First-principles data

Q: What does PET-MAD-S 1.6 (machine-learned potential) give for BiSbO4 (Pnna) (at 5 GPa)?
A: The ΔH relative to P-4m2 is -346.0 meV atom⁻¹.

Task: estimate the r2SCAN meta-GGA result for NbRh3 (Pm-3m).
Answer: bulk modulus B0 274 GPa

Task: estimate the GGA-PBE result for Li2MgCo (P-42m).
Answer: net spin moment 0.00 μB per atom

Q: What does GGA-PBEsol give for KSn2SbF2 (P-6m2) (at 2 GPa)?
A: The lattice constant a is 3.829 angstrom, the c-axis lattice parameter is 10.52 angstrom, the volumetric mass density is 5.426 g/cm³, the ⟨dNN⟩ is 2.784 angstrom and the average distance from the Sb site to its 6 nearest neighbors is 2.960 angstrom.

Task: estimate the MACE-MPA-0 (machine-learned potential) result for GeTiCSn (Pmm2) (remark: doubtful: it relaxed to a cell whose proportions differ from the given one's by over 8%).
Answer: isotropic shear modulus μ (Hill approximation) 20.81 GPa and Young's modulus E in the Hill approximation 56.67 GPa

Q: What does PET-MAD-S 1.6+D3(BJ) (machine-learned potential) give for GaSc2N3 (P-3m1)?
A: The formation enthalpy is -1.62 eV per atom.

Task: estimate the r2SCAN meta-GGA result for BaSnHf2O6 (Pmm2) (+0.8% biaxial strain in the (001) plane).
Answer: maximum first-shell O–neighbour separation r_max 2.150 angstrom and strain along the (001) plane normal -0.566 %

Q: What does GGA-PBE give for fcc Ca?
A: The average volume per atom is 42.1 Å³ per atom.
Experimentally, it has a volume of 43.63 Å³/atom (299 K, diffraction).

Task: estimate the HSE06@PBE result for InGa3Se3S (P3m1) (-1.6% biaxial strain in the (0001) plane).
Answer: calculated min. direct gap 1.796 eV

Task: estimate the PET-OMat-S (machine-learned potential) result for IrNi2Si6 (Immm) (remark: without LO-TO splitting).
Answer: ω_max(Γ) 385 cm⁻¹

Task: estimate the r2SCAN meta-GGA result for GaSe (P-6m2) (remark: doubtful: it includes the strain energy of another functional's geometry).
Answer: formation enthalpy -0.69 eV per atom
As measured, GaSe (P-6m2) has a formation enthalpy of -159 kJ/mol (298 K).

Task: estimate the PBE+D3 result for a free-standing 2D crystal of Sb4Ga2Se6Te3 (+1% biaxial strain in its plane) (remark: doubtful).
Answer: electron affinity 4.41 eV